First-principles data

Experiment gives Al0.75Ga0.25N (alloy, wurtzite, P63mc) a band gap of 5.25 eV (film, 300 K, deep-UV photoluminescence). GW (G0W0 from PBE) predicts that GaAl3N4 (R3m) (under biaxial strain of +2% in the (0001) plane, other dimensions fixed) has a computed bandgap energy of 4.11 eV.
HSE06 predicts that HfZr2TiO8 (P-42m) (remark: doubtful: it includes the strain energy of another functional's geometry) has an enthalpy of formation of -3.55 eV per atom.
HSE06 gives TiMoSi3C5 (P3m1) (remark: doubtful: it includes the strain energy of another functional's geometry) an enthalpy of formation of 0.04 eV per atom.
r2SCAN gives InSbF6 (C2/m) a lowest zone-centre optic mode frequency (negative when imaginary) of -29.63 cm⁻¹, an average high-frequency dielectric constant of 2.593 and a polarization-averaged long-wavelength refractive index of 1.610.